Crystal; Symmetry; System; Functional; Remark; Result; experiment
K3Cu3As2; R-3m; -1.5% biaxial strain in the (0001) plane; PBEsol; -; calculated band gap 1.12 eV; -
Cs3PtO2; P42/mnm; -; MACE-MPA-0 (machine-learned potential); without LO-TO splitting; highest zone-center phonon frequency 516 cm-1; -
Na₆SbBi; P6̄m2, no. 187; -; PET-MAD-S 1.6 (machine-learned potential); -; "shear modulus (Hill average) 10.68 GPa; Young's modulus (Hill average) 27.17 GPa; elastic constant C11 42.62 GPa; elastic constant C12 15.77 GPa; elastic constant C13 5.27 GPa; elastic constant C33 41.92 GPa"; -
WMoN2; P3m1; -; PET-OMat-S (machine-learned potential); -; lowest optical phonon at the zone centre (negative if imaginary) 85.37 cm⁻¹; -
YLaAl2O6; P-3m1; -; LDA; -; calculated smallest direct gap 3.684 eV; -
calcium strontium zirconium oxide (CaSrZr₂O₆); Cmmm, no. 65; -; WC; -; mean electron effective mass 0.52 m_e; -
hafnium tungsten nitride (HfWN₂); P6̄m2, no. 187; uniaxial strain ε = -0.8% along [0001]; revPBE; -; density of states within about 0.2 eV of the Fermi level 0.318 states/eV per atom; -
HfZrGe₂O₈; P2, no. 3; biaxially strained by +1% in the (100) plane; r²SCAN; -; volume 12.3 Å³/atom; -
InAl5N6; Cm; -; PBEsol; -; mean electron effective mass 0.28 m_e; -
scandium iron germanide (ScFeGe); P6̄2m, no. 189; lattice parameters set to ScRuGe values; PBEsol; -; density of states within about 0.2 eV of the Fermi level 0.603 states/eV per atom; -
Au (gold); I4/mmm, no. 139; -; LDA; -; elastic constant C44 55.57 GPa; -
W₂TaS₅Se; -; two-dimensional (2D) nanosheet; r²SCAN+rVV10; -; calculated band gap 0.00 eV; -
Co-Ni-Al compound Co₂Ni₂Al₃; R3̄m, no. 166; biaxially strained by -1.2% in the (0001) plane; PBEsol; doubtful; "lattice constant c 41.97 Å; shortest distance from Co to its first shell of neighbours 2.447 Å"; -
ordered Ga₀.₅Al₀.₅Te; -; two-dimensional (2D) nanosheet, under an in-plane biaxial strain of -1.6%; PBEsol; doubtful; ionization energy 5.33 eV; -
Co2NiSn; Fm-3m; -; MACE-MPA-0 (machine-learned potential); -; lowest optical phonon at the zone centre (negative if imaginary) 136.0 cm⁻¹; -
TiVC2; R-3m; -2% biaxial strain in the (11-20) plane; GFN1-xTB (tight binding); -; volume 8.9 Å³/atom; -
K₂Cu₂Cl₃Br₃; Cm, no. 8; -; PBE; -; density of states within about 0.2 eV of the Fermi level 0.583 states/eV per atom; -
HfZr3Si4; Pmma; -; MACE-MPA-0 (machine-learned potential); -; formation energy -0.54 eV/atom; -
Ir-Co compound IrCo₂; P3̄m1, no. 164; uniaxial strain ε = +2.4% along [0001]; PBE; not the ground state; "density of states within about 0.2 eV of the Fermi level 1.285 states/eV per atom; mean Fermi velocity 3.126 10⁵ m/s; spin polarisation near the Fermi level -21.44 %; largest spin moment on one atom 1.728 μB"; -
Ge2As2STe4; R3m; -; SCAN; -; calculated smallest direct gap 0.518 eV; -
Sr2MnFeO6; Fm-3m; at 5 GPa; PBEsol; -; calculated band gap 0.00 eV; -
CdI2-type platinum diselenide; -; biaxially strained by +2% in the (0001) plane; LDA; -; density of states within about 0.2 eV of the Fermi level 0.264 states/eV per atom; -
CdZnSSe; P3m1, no. 156; under uniaxial strain of +3.6% in the [0001] direction, other dimensions fixed; PBEsol; -; mean electron effective mass 0.08 m_e; -
beta-potassium bismuthide; -; lattice parameters set to Rb₃Bi values; r²SCAN; -; calculated smallest direct gap 0.339 eV; -
Ga6AlN7; C2/m; -0.5% biaxial strain in the (100) plane; r²SCAN; doubtful; mean electron effective mass 0.27 m_e; -
rutile-type zirconia; -; biaxially strained by +1.2% in the (100) plane; PBE; -; "lowest optical phonon at the zone centre (negative if imaginary) 111.3 cm⁻¹; mean electronic relative permittivity 5.123; long-wavelength refractive index (mean over directions) 2.263"; unstrained ZrO2 (phase not stated): electronic permittivity 4.8 (from refractive index squared), refractive index 2.19 (average index)
monoclinic sodium hydroxide; -; under uniaxial strain of +3% in the [010] direction, other dimensions fixed; r²SCAN; -; calculated smallest direct gap 3.720 eV; -
lithium nickel titanium sulfide (Li₂NiTiS₄); P2/m, no. 10; -; rSCAN; -; net magnetic moment 0.25 μB/atom; -
Ti4Si3Ge; P2/m; -1% biaxial strain in the (001) plane; PET-OMat-S (machine-learned potential); -; volume 14.9 Å³/atom; -
iron palladium silicide (FePdSi₄); R3̄m, no. 166; biaxially strained by -1.5% in the (0001) plane; r²SCAN; -; strain normal to the (0001) plane 1.094 %; -
Co-Pd compound Co₂Pd; Immm, no. 71; -; MEAM (force field); -; volume 12.5 Å³/atom; -
ZnSe; P63/mmc; -; SevenNet-l3i5 (machine-learned potential); -; volume 19.4 Å³/atom; ZnSe (F-43m): volume 22.76 Å³/atom (diffraction)